crystal & symmetry & system & theory & remark & calculated band gap [eV] & experimental value \\
\hline
Al3 As4 In1 & #160 & - & DFT-HSE06 & - & 1.7 & - \\
Ca3 Ga3 Ni2 & #63 & - & DFT-r2SCAN & - & 0.0 & - \\
Li1 Te2 & #139 & - & vdW-DF3-opt2 & - & 0.0 & - \\
Nb3 O12 Pb1 Rb1 W1 & #160 & start: HSE06 & G₀W₀@HSE06 with spin-orbit coupling & - & 4.1 & - \\
nitronium hexafluoroantimonate ((NO2)SbF6) & #65 & - & DFT-HSE06 & - & 5.8 & - \\
lenaite (silver iron sulfide) & - & - & DFT-HSE06 & - & 1.9 & AgFeS2 (I-42d): band gap = 0.88 eV (nanostructure, optical measurements on nanowire ensembles) \\
As12 Co1 Fe18 Ho5 & #189 & - & DFT-r2SCAN & 4f levels left out & 0.0 & - \\
Sb2 Te3 Zn4 & #17 & - & evGW0 & - & 1.9 & - \\